Task: estimate the DFT (PBEsol) result for a 2D form of Sb$_2$S$_3$ (uniaxial strain of +1.6% parallel to the shortest primitive vector).
Answer: computed lowest direct band-gap energy E$_{dir}$ 0.981 eV

Q: What does DFT (PBE) give for wurtzite MgTe in P63mc (+1.5% biaxial strain in the (0001) plane, other dimensions held)?
A: The computed lowest direct band-gap energy E$_{dir}$ is 2.187 eV.
When unstrained MgTe (β, wurtzite, P63mc) is measured, the band gap is 3.49 eV (direct).

Q: What does PW91 give for zinc-blende AlP in F$\bar{4}$3m (6 GPa)?
A: The computed lowest direct band-gap energy E$_{dir}$ is 3.693 eV.
When AlP (F-43m) at ambient pressure is measured, the smallest direct gap is 3.6 eV (298 K, at zone centre).

Q: What does hybrid DFT (HSE06) give for orthorhombic Si$_2$N$_2$O in Cmc2$_1$ (+3% biaxial strain parallel to (010))?
A: The computed lowest direct band-gap energy E$_{dir}$ is 5.873 eV.

Q: What does DFT (PBE) give for rhombohedral ordered Al$_{0.5}$Ga$_{0.5}$N in R$\bar{3}$m?
A: The computed lowest direct band-gap energy E$_{dir}$ is 2.890 eV.

Q: What does GLLB-SC give for GaInO$_3$ II (-4.5% biaxial strain parallel to (11$\bar{2}$0))?
A: The computed lowest direct band-gap energy E$_{dir}$ is 4.358 eV.
In the lab, unstrained GaInO3 (β-Ga2O3 type, C2/m) shows a band gap of 3.3 eV (approximate).

Task: estimate the hybrid DFT (HSE06) result for GeBi2Te4 in R-3m (at 4.5 GPa).
Answer: computed lowest direct band-gap energy E$_{dir}$ 0.581 eV
Experimentally, GeBi2Te4 (R-3m) at ambient pressure has a band gap of 0.2 eV.

Q: What does HSE06@PBE give for MgZnTe2 in R3m?
A: The computed lowest direct band-gap energy E$_{dir}$ is 2.186 eV.

Q: What does DFT (PBE) give for a 2D form of ordered Hf$_{0.5}$Zr$_{0.5}$S$_2$ (biaxial in-plane strain ε = +0.75%)?
A: The computed lowest direct band-gap energy E$_{dir}$ is 1.227 eV.

Q: What does DFT (PBE) give for SiO2 in P6422 (-1.6% biaxial strain in the (0001) plane)?
A: The computed lowest direct band-gap energy E$_{dir}$ is 5.839 eV.
When unstrained SiO2 (P42/mnm) is measured, the optical gap is 8.75 eV (single crystal, 290 K, optical absorption threshold).

Q: What does GW (G0W0@PBEsol) give for 2H-GeC?
A: The computed lowest direct band-gap energy E$_{dir}$ is 3.712 eV.

Task: estimate the HSE06@PBE result for 4H-SnSe$_2$.
Answer: computed lowest direct band-gap energy E$_{dir}$ 1.104 eV
In experiments on SnSe2 (phase not stated), the smallest direct gap is 1.97 eV (single crystal, 77 K, allowed direct transitions, n-type, optical absorption).

Task: estimate the DFT (PBE) result for a 2D form of ordered WS$_{1.5}$Se$_{0.5}$ (uniaxial strain of +1.5% parallel to the shortest primitive vector).
Answer: computed lowest direct band-gap energy E$_{dir}$ 1.849 eV

Q: What does PBE+D3 give for cubic CdBa$_3$F$_8$ in Pm$\bar{3}$m?
A: The computed lowest direct band-gap energy E$_{dir}$ is 4.816 eV.

Q: What does DFT (LDA) give for 3R-MoTe2 in R3m?
A: The computed lowest direct band-gap energy E$_{dir}$ is 0.979 eV.
Experimentally, MoTe2 (P63/mmc) has a smallest direct gap of 1.03 eV (room-temperature photoluminescence).

Q: What does hybrid DFT (HSE06) give for a 2D form of ordered W$_{0.5}$Mo$_{0.5}$Se$_{0.5}$Te$_{1.5}$?
A: The computed lowest direct band-gap energy E$_{dir}$ is 1.640 eV.

Task: estimate the DFT (r2SCAN) result for trigonal ordered WSe$_{1.5}$Te$_{0.5}$ in P3m1.
Answer: computed lowest direct band-gap energy E$_{dir}$ 1.267 eV

Q: What does DFT (PBE) give for RbCuPb2Cl6 in P4/mmm?
A: The computed lowest direct band-gap energy E$_{dir}$ is 1.040 eV.

Task: estimate the AM05 result for tetragonal TiO$_2$ in P4$_2$/nmc (using the HfO$_2$ cell parameters).
Answer: computed lowest direct band-gap energy E$_{dir}$ 2.106 eV
As measured, unstrained TiO2 (anatase, I41/amd) has a smallest direct gap of 3.5 eV.

Task: estimate the DFT (r2SCAN) result for Cu2In2S3Se in C2 (-1.5% biaxial strain in the (001) plane, other dimensions held).
Answer: computed lowest direct band-gap energy E$_{dir}$ 0.365 eV
Measurements on CuInSe0.5S1.5 (alloy, I-42d) find a band gap of 1.33 eV (film, 295 K, optical transmission).

Task: estimate the DFT (LDA) result for 24R-SiC in R3m (at 3 GPa).
Answer: computed lowest direct band-gap energy E$_{dir}$ 2.775 eV
When SiC (cubic, F-43m) at ambient pressure is measured, the smallest direct gap is 6.0 eV (300 K).

Q: What does HSE06@PBE give for rhombohedral InLaSTe in R3m?
A: The computed lowest direct band-gap energy E$_{dir}$ is 2.127 eV.

Task: estimate the DFT (PBE) result for trigonal ordered Sn$_{0.25}$Si$_{0.75}$O$_2$ in P3m1.
Answer: computed lowest direct band-gap energy E$_{dir}$ 3.239 eV

Task: estimate the BLYP result for SrPbTi2O6 in I-42m.
Answer: computed lowest direct band-gap energy E$_{dir}$ 2.074 eV